In the lab, bulk PbTe (rocksalt, Fm-3m) shows a smallest direct gap of 0.32 eV (300 K, direct). Within HSE03, the (001) surface of rock-salt PbTe (Fm-3m) (9.6 Å film) is found to have a theoretical smallest direct gap of 1.062 eV.
the ordered Hg0.5Zn0.5Se(11-20) surface (R3m) (10.4-Å-thick slab) was studied in DFT-LDA, where its theoretical smallest direct gap equals 0.880 eV.
Within DFT (PBEsol), the delafossite CuInO2(11-20) surface (R-3m) (6.6-Å-thick slab) is found to have a theoretical smallest direct gap of 0.383 eV.
When bulk SnS2 (P-3m1) is measured, the smallest direct gap is 2.88 eV (optical measurement). A sheet of berndtite (SnS2) (P-3m1) (2-layer stack) was studied in HSE06@PBE, where its theoretical smallest direct gap equals 2.530 eV.
Within r2SCAN+D3(BJ), Sn3S4Se2 (C2/m) is found to have a theoretical smallest direct gap of 1.348 eV.
Experiment gives bulk CdTe (zinc blende, F-43m) a band gap of 1.47 eV (298 K). Within HSE06@PBE, the CdTe(110) surface (13.8-Å-thick slab) is found to have a theoretical smallest direct gap of 1.940 eV.
A sheet of Ga2SeS (R3m) (2 layers) was studied in r2SCAN+D3(BJ), where its theoretical smallest direct gap equals 2.050 eV.
Rb2SnO2 (P212121) was studied in HSE06+D3(BJ), where its theoretical smallest direct gap equals 3.016 eV.
In the lab, bulk ZnO (P63mc) shows a band gap of 3.37 eV (powder, 10 K, photoluminescence). the rock-salt ZnO(001) surface (Fm-3m) (8.7-Å-thick slab) was studied in HSE06@PBE, where its theoretical smallest direct gap equals 3.415 eV.
Li2AgBr3 (C2/m) was studied in PBE0@PBE, where its theoretical smallest direct gap equals 4.917 eV.
Within HSE06@PBE, the ordered CdS0.5Se0.5(11-20) surface (R3m) (6.3-Å-thick slab) is found to have a theoretical smallest direct gap of 2.454 eV.
Experimentally, MgNb2O6 (Pbcn) has an optical gap of 4.2 eV (single crystal, 15 K, optical absorption edge). MgNb2O6 (P-421m) was studied in DFT (PBE), where its theoretical smallest direct gap equals 2.598 eV.